First-principles data

We ran HSEsol on BiLi<sub>2</sub>SbO<sub>6</sub> [No. 83] and found that its calculated smallest direct gap is 1.407 eV.

We ran PBE on HfSi [F-43m] and found that its volume is 27.7 Å³ per atom. As measured, HfSi (Pnma) has a volume of 16.97 Å³/atom (diffraction).

We ran PET-OMat-S (machine-learned potential) on Ba<sub>3</sub>SiSe [No. 156] (same cell size and shape as Sr<sub>3</sub>SiSe) and found that its lowest optical phonon at the zone centre (negative if imaginary) is 47.52 cm⁻¹.

We ran HSE06@PBE on a sheet of WMoS4 (+1.5% biaxial strain in its plane) and found that its calculated smallest direct gap is 2.109 eV.

When rock salt ZrC is calculated with LDA, the elastic constant C44 is 162.6 GPa, the Poisson's ratio (Hill average) is 0.214, the longitudinal speed of sound in a polycrystal is 8.463 km/s, the transverse speed of sound in a polycrystal is 5.105 km/s and the elastic Debye temperature is 725.3 K. Experiment gives it a C44 of 160 GPa (rock salt (B1)), a Poisson's ratio of 0.191, a longitudinal speed of sound of 8.24 km/s (298 K) and a Debye temperature of 699 K (experimental value quoted from Chang).

We ran GFN1-xTB (tight binding) on Ge3C [P3m1] (-0.8% uniaxial strain along [11-20]) and found that its density of states within about 0.2 eV of the Fermi level is 0.091 states/eV per atom, its energy relative to the unstrained cell is 0.370 meV/atom and its uniaxial stress, positive in tension is -0.795 GPa.

When MgSnAs2 [R3m] (+1.5% uniaxial strain along [11-20]) is calculated with PBEsol (remark: doubtful: the k-mesh, or the interpolation on it, may be too coarse), the density of states within about 0.2 eV of the Fermi level is 0.079 states/eV per atom.

We ran PBE+D3(BJ) on Al<sub>2</sub>GaN<sub>3</sub> [No. 156] (-0.75% biaxial strain parallel to (10-10)) and found that its calculated band gap is 3.03 eV. As measured, Al2GaN3 (alloy, P63mc) has a band gap of 4.87 eV (film, optical transmittance and reflectance).

When Mo3VS7Se [P3m1] is calculated with HSE06, the largest spin moment on one atom is 1.172 μB.

When MgSiN<sub>2</sub> [No. 160] is calculated with HSE06, the calculated smallest direct gap is 2.833 eV. As measured, MgSiN2 (Pna21) has a smallest direct gap of 6.35 eV (film, optical transmittance).

We ran PET-MAD-S 1.6 (machine-learned potential) on Hg<sub>5</sub>Se<sub>2</sub>Te<sub>3</sub> [No. 166] (remark: without LO-TO splitting) and found that its highest zone-center phonon is 120 cm⁻¹.

We ran PBEsol on Al<sub>5</sub>Ag<sub>2</sub>Mn<sub>3</sub> [No. 123] and found that its calculated band gap is 0.00 eV.